HfTi2Mo2 (I4/mmm, No. 139); DFT (PBE); G-modulus 28 GPa; Young's modulus E 78 GPa
IrCdIn2 (Cmcm, No. 63); r2SCAN meta-GGA; G-modulus 30 GPa; Young's modulus E 82 GPa
CaYb4O5 (I4/m, No. 87), spin polarization neglected; r2SCAN meta-GGA; G-modulus 92 GPa; Young's modulus E 224 GPa
LaPtIn (P-62m); r²SCAN+rVV10; G-modulus 33 GPa; Young's modulus E 89 GPa
CrBeB (Pnma); r2SCAN meta-GGA; G-modulus 197.9 GPa; Young's modulus E 443 GPa
WNi4Os3 (P-6m2, No. 187); r2SCAN meta-GGA; G-modulus 120 GPa; Young's modulus E 318 GPa
Ti3C2O2 (R-3m); r²SCAN+rVV10; G-modulus 62 GPa; Young's modulus E 157 GPa
LaRuCuP2 (P4/nmm, No. 129), spin polarization neglected; r2SCAN meta-GGA; G-modulus 55 GPa; Young's modulus E 142 GPa
TmNi2B2 (C2/c, No. 15), spin polarization neglected; DFT (PBE); G-modulus 68 GPa; Young's modulus E 180 GPa
D03 YMg3; r2SCAN meta-GGA; G-modulus 30 GPa; Young's modulus E 72 GPa
PtGe2 (Fm-3m); r2SCAN meta-GGA; G-modulus 12 GPa; Young's modulus E 34 GPa
CeCo3B2 (P6/mmm); r2SCAN meta-GGA; G-modulus 125.1 GPa; Young's modulus E 311 GPa
NiCu2ZnSb2 (Pmm2, No. 25); r2SCAN meta-GGA; G-modulus 43.9 GPa; Young's modulus E 115 GPa
LuSF (R-3m, No. 166); DFT (PBE); G-modulus 39 GPa; Young's modulus E 101 GPa
WRe2B (Cmcm, No. 63); r2SCAN meta-GGA; G-modulus 192.5 GPa; Young's modulus E 494 GPa
ErVB3 (P21/m); DFT (PBE); G-modulus 162 GPa; Young's modulus E 375 GPa
Ba2AlSbO6 (Fm-3m); r2SCAN meta-GGA; G-modulus 103 GPa; Young's modulus E 256 GPa
UB2 (P6/mmm), no spin; r2SCAN meta-GGA; G-modulus 225 GPa; Young's modulus E 499 GPa; vs observed: UB2 (P6/mmm): shear modulus = 130 GPa, Young's modulus = 316.3 GPa (polycrystal, resonant ultrasound)
Ca5Ga2As6 (Pbam, No. 55); r²SCAN+rVV10; G-modulus 39 GPa; Young's modulus E 95 GPa
CsPbLaF6 (P3, No. 143); r²SCAN+rVV10; G-modulus 23 GPa; Young's modulus E 61 GPa
orthorhombic cesium lead bromide (Pnma, No. 62); r²SCAN+rVV10; G-modulus 7 GPa; Young's modulus E 19 GPa; vs observed: Young's modulus = 15.8 GPa
Na3Ni11Co3O28 (P1); r²SCAN+rVV10; G-modulus 39 GPa; Young's modulus E 98 GPa
Na2PdH4 (I4/mmm); DFT (PBE); G-modulus 11.2 GPa; Young's modulus E 29 GPa
Cs2KVF6 (Fm-3m, No. 225); r²SCAN+U; G-modulus 19 GPa; Young's modulus E 49 GPa